Calculated properties

With r2SCAN+D3(BJ), we obtain for Mo7NbTa in Fmm2, orthorhombic a volume of 16 A^3/atom.

Calculations on K2PdCdHgCl8 in Cm with DFT (r2SCAN) yield a volume of 26 A^3/atom.

With MACE-MPA-0 (machine-learned potential), we obtain for Ag3O4 in P21/c, monoclinic a volume of 14 A^3/atom. Measurements on Ag3O4 (P21/c) find a volume of 12.84 Å³/atom (diffraction).

With DFT (r2SCAN), we obtain for C4NTi2Zr3 in Imm2, orthorhombic a volume of 12 A^3/atom.

Calculations on CuInS3Sr in Cmcm, orthorhombic with DFT (r2SCAN) yield a volume of 21 A^3/atom.

Calculations on HfMg4Sc6Zr in I4/mmm, tetragonal with vdW-DF-C09 yield a volume of 23 A^3/atom.

Calculations on CoGeIrTi in I-4m2, tetragonal with SevenNet-l3i5 (machine-learned potential) yield a volume of 14 A^3/atom.

Calculations on Ni3Sn in I4/mmm, tetragonal with DFT (r2SCAN) yield a volume of 13 A^3/atom. When Ni3Sn (Fm-3m) is measured, the volume is 13.37 Å³/atom (diffraction).